Sn2S3Se, sheet; WC; IP: 6.29 eV
zinc-blende InAs [F-43m], (110) surface, 6.6 Å film; HSE06+D3(BJ); IP: 5.30 eV; vs experiment: ionisation energy = 5.42 eV ((110) face)
InGa4As5 [Imm2], (100) surface, 4.1 Å film; DFT (PBE); IP: 5.22 eV
platinum(IV) selenide (PtSe2), atomically thin sheet; PW91; IP: 5.78 eV
Al2NP (11-20) surface [No. 160], 3.5 Å thick film; DFT (PBEsol); IP: 5.90 eV
mercury(II) telluride (HgTe) [No. 216], (110) surface, 9.2 Å thick film; PW91; IP: 4.83 eV; vs experiment: HgTe (F-43m): ionisation energy = 5.5 eV (photoelectric threshold)
Sc2InN3 (110) surface [No. 139], 4.5 Å thick film; DFT (PBE); IP: 3.81 eV
6R-plumbous iodide, atomically thin sheet, 1-layer-thick film; DFT-LDA; IP: 6.37 eV
alpha-SnSe [Pnma], sheet, 1 layer; rev-vdW-DF2; IP: 4.48 eV; vs experiment: SnSe (orthorhombic (GeS-type, Pnma)): ionisation energy = 4.92 eV ((100) face, XPS secondary cut-off)
yttrium orthotantalate (YTaO4) [No. 13], (010) surface, 10.7 Å thick film; DFT (PBEsol); IP: 7.44 eV
hafnium(IV) oxide (HfO2) [No. 137], (100) surface, 7.1 Å thick film; MS2; IP: 5.98 eV
4H-germanium (0001) surface, H-capped slab of thickness 20.0 Å; DFT (PBEsol); IP: 4.23 eV